Calculated properties

elpasolite Rb₂NaYF₆; HSE06; atomic volume: 17.7 Å³/atom [measured: volume = 17.59 Å³/atom (diffraction)]
SrThSb (I4/mmm, no. 139); r²SCAN+rVV10; calculated band gap E_g: 0.00 eV
Li₄(I₂)(TeO₃)₂ (P2₁/c, no. 14); HSE06; calculated lowest direct bandgap: 1.60 eV
BiInMoO6 (Pca21); r2SCAN; maximum thickness-shear electromechanical coupling coefficient k²: 21.3 %; largest transverse piezoelectric stress coefficient e31,f of a film clamped in plane: 1.35 C m⁻²; maximum energy harvesting figure of merit e31,f²/ε: 7.0 GPa
KAuS (Cmcm, no. 63), temperature: 300, carriers: holes, doping: 19; r2SCAN; high-frequency dielectric constant used as input to AMSET: 4.3; ε_static as supplied to AMSET: 9.8; effective POP energy: 16 meV; AMSET input longitudinal modulus: 30 GPa
lithium bisulfide (Ama2, no. 40); LDA; attenuation length at a wavelength of 30.4 nm from time-dependent DFT: 433.6 nm; attenuation length at a wavelength of 58.4 nm from time-dependent DFT: 26.5 nm; reflectance at a wavelength of 30.4 nm from time-dependent density functional theory: 0.10 %; reflectance at a wavelength of 58.4 nm from time-dependent density functional theory: 4.4 %; absorption length ratio L_abs(30.4 nm)/L_abs(58.4 nm): 16.4
BaScO₂(OH) (Pmc2₁, no. 26); r2SCAN; atomic volume: 12.8 Å³/atom
GaAlTeO₆ (P4₂nm, no. 102); HSE06; magnetic moment: 0.00 μB per atom
Ga6Ge2SiS3 (P3m1); r2SCAN; magnetic moment: 0.00 μB per atom
Li₅AuN₂ (C2/m, no. 12); r2SCAN; formation energy: -0.44 eV atom⁻¹
Li₂PtP (P6₃/mmc, no. 194), wavelength: 633, thickness: 10; r²SCAN, from the optical spectrum; Drude plasma frequency: 5.79 eV
CHAsO (Pmn2₁, no. 31); HSE06; calculated band gap E_g: 3.80 eV